Calculated properties

Compound & Space group & System & Functional & Remark & Result & measured \\
\hline
Ti2Fe3Al & P4/mmm & +3% uniaxial strain along [001] & MS2 & - & density of states within about 0.2 eV of the Fermi energy 0.522 states/eV per atom & - \\
orthorhombic FeNi intermetallic & Pmma, No. 51 & lattice fixed to that of FePd & GGA-PBEsol & - & density of states within about 0.2 eV of the Fermi energy 1.099 states/eV per atom; ⟨v$_{F}$⟩ 2.587 10⁵ m/s; spin polarization ratio near the Fermi energy -67.05 %; maximum site-projected spin moment 2.867 μB; magnetocrystalline anisotropy energy (positive for an easy axis) 0.092 meV per atom; volumetric magnetocrystalline anisotropy K$_{mc}$ (positive for easy axis, negative for easy plane) 1.125 MJ/m³ & unstrained FeNi (L1_0, P4/mmm): magnetic anisotropy constant = 1.3 MJ/m³ (uniaxial Ku, partially ordered, order parameter 0.4); unstrained FeNi (alloy, Fm-3m): ordered moment = 2.6 μB (for Fe, neutron diffuse scattering) \\
Ti$_{2}$InN MAX phase & - & +3% (0001) biaxial strain, out-of-plane dimension fixed & r²SCAN & - & density of states within about 0.2 eV of the Fermi energy 0.620 states/eV per atom; elastic strain energy 21.91 meV per atom; mean in-plane normal stress in the tension-positive convention 7.582 GPa & - \\
monoclinic TiSnPtTe$_{6}$ (titanium tin platinum telluride) & Cm, No. 8 & - & rev-vdW-DF2 & - & density of states within about 0.2 eV of the Fermi energy 0.426 states/eV per atom & - \\
tetragonal ordered Hf$_{0.5}$Zr$_{0.5}$Si & P4/mmm, No. 123 & uniaxial strain ∥ [100]: +3%, transverse dimensions constant & LDA & - & density of states within about 0.2 eV of the Fermi energy 0.263 states/eV per atom; ⟨v$_{F}$⟩ 3.773 10⁵ m/s & - \\
hexagonal Mo$_{2}$AlN (molybdenum aluminum nitride) & P6$_{3}$/mmc, No. 194 & - & r²SCAN & - & density of states within about 0.2 eV of the Fermi energy 0.657 states/eV per atom & - \\
tetragonal CrFe$_{2}$Rh intermetallic & I4/mmm, No. 139 & - & PBEsol+SOC & doubtful & density of states within about 0.2 eV of the Fermi energy 1.240 states/eV per atom; maximum site-projected spin moment 2.100 μB; largest magnitude of the atomic orbital moment μ$_{L}$ 0.051 μB & - \\
tetragonal AuPd$_{4}$ intermetallic & I4/mmm, No. 139 & - & HSE & - & density of states within about 0.2 eV of the Fermi energy 1.069 states/eV per atom & - \\
cubic RhSi$_{2}$ (rhodium silicide) & Fm$\bar{3}$m, No. 225 & - & rMS-RPBEl & - & density of states within about 0.2 eV of the Fermi energy 0.338 states/eV per atom; ⟨v$_{F}$⟩ 8.346 10⁵ m/s & - \\
L12 TaCo3 & Pm-3m & +2.25% shear strain between [001] and [110] & r²SCAN & - & density of states within about 0.2 eV of the Fermi energy 0.719 states/eV per atom; ⟨v$_{F}$⟩ 2.927 10⁵ m/s; elastic strain energy 3.520 meV per atom; stress in shear 4.268 GPa & - \\
monoclinic SnTiSe$_{3}$Te & Cm, No. 8 & - & HSE & - & density of states within about 0.2 eV of the Fermi energy 0.118 states/eV per atom & - \\
monoclinic Sc$_{3}$Au$_{2}$Zn$_{2}$Sn$_{2}$ intermetallic & Cm, No. 8 & - & vdW-DF3-opt2 & - & density of states within about 0.2 eV of the Fermi energy 0.562 states/eV per atom & - \\
monoclinic SiMnSe$_{4}$ & C2/m, No. 12 & - & HSE & - & density of states within about 0.2 eV of the Fermi energy 0.102 states/eV per atom; spin polarization ratio near the Fermi energy 69.79 %; maximum site-projected spin moment 3.716 μB & - \\
BaCoZnAl & R3m & - & LDA & - & density of states within about 0.2 eV of the Fermi energy 0.769 states/eV per atom; ⟨v$_{F}$⟩ 3.263 10⁵ m/s & - \\
TiPd & P4/nmm & on the lattice of TiAu & r²SCAN & - & density of states within about 0.2 eV of the Fermi energy 1.066 states/eV per atom; ⟨v$_{F}$⟩ 2.630 10⁵ m/s & - \\
tetragonal KCu$_{4}$S$_{3}$ (potassium copper sulfide) & P4/mmm, No. 123 & - & r²SCAN & - & density of states within about 0.2 eV of the Fermi energy 0.488 states/eV per atom & - \\
tetragonal Pt$_{2}$NiAl$_{3}$ intermetallic & P$\bar{4}$m2, No. 115 & P = 12 GPa & LAK & - & density of states within about 0.2 eV of the Fermi energy 0.449 states/eV per atom & - \\
tetragonal Pt$_{5}$PdZn$_{4}$ intermetallic & P4/mmm, No. 123 & - & r²SCAN & - & density of states within about 0.2 eV of the Fermi energy 0.397 states/eV per atom & - \\
Al4N2AsSb & Pmm2 & +2% biaxial strain in the (100) plane, other dimensions held & r²SCAN & - & density of states within about 0.2 eV of the Fermi energy 0.186 states/eV per atom & - \\
monoclinic molybdenum sesquisulfide (Mo$_{2}$S$_{3}$) & P2$_{1}$/m, No. 11 & - & LDA & - & density of states within about 0.2 eV of the Fermi energy 0.456 states/eV per atom & - \\
trigonal CsMoSO$_{6}$ & P312, No. 149 & - & SOGGA & - & density of states within about 0.2 eV of the Fermi energy 0.255 states/eV per atom; spin polarization ratio near the Fermi energy 12.24 %; maximum site-projected spin moment 0.160 μB & - \\
orthorhombic MnRu$_{3}$ intermetallic & Pmmn, No. 59 & ε$_{biax}$ = +1.2% in the (001) plane & r²SCAN & - & density of states within about 0.2 eV of the Fermi energy 0.912 states/eV per atom; elastic strain energy 7.271 meV per atom; mean in-plane normal stress in the tension-positive convention 7.469 GPa & - \\
Mo2InC & R3m & - & GAM & - & density of states within about 0.2 eV of the Fermi energy 0.613 states/eV per atom; ⟨v$_{F}$⟩ 4.251 10⁵ m/s & - \\
trigonal Mg$_{2}$ScAs$_{2}$ (magnesium scandium arsenide) & P$\bar{3}$m1, No. 164 & -3% (10$\bar{1}$0) biaxial strain, out-of-plane dimension fixed & SG4 & - & density of states within about 0.2 eV of the Fermi energy 0.419 states/eV per atom & - \\
rhombohedral Fe$_{5}$Co$_{2}$Ni intermetallic & R3m, No. 160 & - & HISS & - & density of states within about 0.2 eV of the Fermi energy 0.228 states/eV per atom; spin polarization ratio near the Fermi energy -4.50 %; maximum site-projected spin moment 3.337 μB & - \\
hexagonal RhPdAs (rhodium palladium arsenide) & P$\bar{6}$2m, No. 189 & uniaxial [0001] strain of -2% & GGA-PBEsol & - & density of states within about 0.2 eV of the Fermi energy 0.282 states/eV per atom; elastic strain energy 2.006 meV per atom; σ (uniaxial, tension positive) -2.090 GPa & - \\
Sc4Ir3 & R-3m & - & r2SCAN+D3(BJ)-ATM & - & density of states within about 0.2 eV of the Fermi energy 0.580 states/eV per atom & - \\
Ru$_{2}$CeSb$_{2}$ & I4/mmm & - & r²SCAN & - & density of states within about 0.2 eV of the Fermi energy 1.274 states/eV per atom; spin polarization ratio near the Fermi energy 66.25 %; maximum site-projected spin moment 1.019 μB & - \\
tetragonal LuScSi (lutetium scandium silicide) & I4/mmm, No. 139 & ε$_{biax}$ = -3% in the (001) plane & LDA & - & density of states within about 0.2 eV of the Fermi energy 1.317 states/eV per atom & - \\
monoclinic Y$_{3}$Ru$_{2}$Zn$_{4}$ intermetallic & C2/m, No. 12 & ε$_{biax}$ = +3% in the (001) plane & r²SCAN & - & density of states within about 0.2 eV of the Fermi energy 0.622 states/eV per atom; elastic strain energy 12.67 meV per atom; mean in-plane normal stress in the tension-positive convention 3.465 GPa & - \\
ZrTi2WC4 & C2/m & - & HSE & - & density of states within about 0.2 eV of the Fermi energy 0.238 states/eV per atom & - \\
orthorhombic Ni$_{5}$Cu$_{2}$ intermetallic & Immm, No. 71 & - & r²SCAN & - & density of states within about 0.2 eV of the Fermi energy 1.079 states/eV per atom; spin polarization ratio near the Fermi energy -71.52 %; maximum site-projected spin moment 0.736 μB & - \\